Formula	Space group	Case	experiment	Theory	Volume [Å³/atom]
Sb	#225	-	volume 24.49 Å³/atom (diffraction)	r2SCAN meta-GGA	27
ZnCaSr4	#123	-2.4% (001) biaxial strain	-	AM05	38
TaNa3Se4	#121	-	-	HSE06 hybrid DFT	33
Al4GaN2As3	#119	at a pressure of 6 GPa	-	DFT (PBEsol)	16
Bi7SbS12	Pm	-	-	rev-vdW-DF2	25
C2H10BN	P21/c	at 1.5 GPa	-	r²SCAN+D3(BJ)	7
Ba2AcLaO4I2	Pm	Amm2 order with 76% unlike pairs	-	HSE06 hybrid DFT	27
Re3Ru	#11	-	-	PET-OMat-S (machine-learned potential)	15
Ge3SnSe2Te2	#99	+1.6% uniaxial strain parallel to [110]	-	DFT (PBEsol)	26
Au8Zn2Al	C2/m	-3% biaxial strain in the (100) plane	-	HSE06 hybrid DFT	17
GdBaS2	#166	-1.2% (0001) biaxial strain	-	DFT (PBEsol)	25
WMo2VO8	P2/m	-	-	r2SCAN meta-GGA	11
wurtzite GaP	-	-	GaP (F-43m): volume 20.24 Å³/atom (diffraction)	PET-OMAD-S (machine-learned potential)	20
Al3Ga2PAs4	#44	-	-	WC	23
Pt3Hf2SSe9	#8	-	-	r²SCAN+D3(BJ)	23
ordered Ge6.5Si0.5C	#8	-	-	PET-MAD-S 1.6+D3(BJ) (machine-learned potential)	19
VCuF6	#148	-	-	r2SCAN meta-GGA	12
InAlPSb	#6	-	-	DFT (PBEsol)	27
ZnHgCd4Te6	#156	+2% uniaxial strain parallel to [0001]	-	r2SCAN meta-GGA	35
Hg3Cd3S2Te4	#156	-	-	vdW-DF3-opt1	32
Cu3NiPt4	#123	-1.5% uniaxial strain parallel to [100]	-	EAM (force field)	13
SrBrCl	#65	-	-	PET-MAD-S 1.6 (machine-learned potential)	36
hexagonal delafossite CuScO2	-	+0.75% uniaxial strain parallel to [0001]	unstrained CuScO2 (P63/mmc): volume 12.79 Å³/atom (250 K, diffraction)	rigid-ion Morse (force field)	13
Pd6Ni	C2/m	-	-	HSE06 hybrid DFT	15
Co2Fe2Mn3	#8	-	-	DFT (PBEsol)	11
84R-SiC	-	-	volume 10.36 Å³/atom (diffraction)	GAM	10
K2LiGaF6	Fm-3m	at 10 GPa	-	r2SCAN meta-GGA	11
CI4	#121	-	-	PBEsol+D3(BJ)	32
B20 MnSi	#198	at a pressure of 10 GPa	MnSi (P213) at ambient pressure: volume 11.84 Å³/atom (diffraction)	SevenNet-0 (machine-learned potential)	11
SrAg2F8	I422	-	-	r2SCAN meta-GGA	16
Cu3Li	#221	-	-	OFR2	11
Ca4N2Se	Cmcm	at 5 GPa	-	r2SCAN meta-GGA	19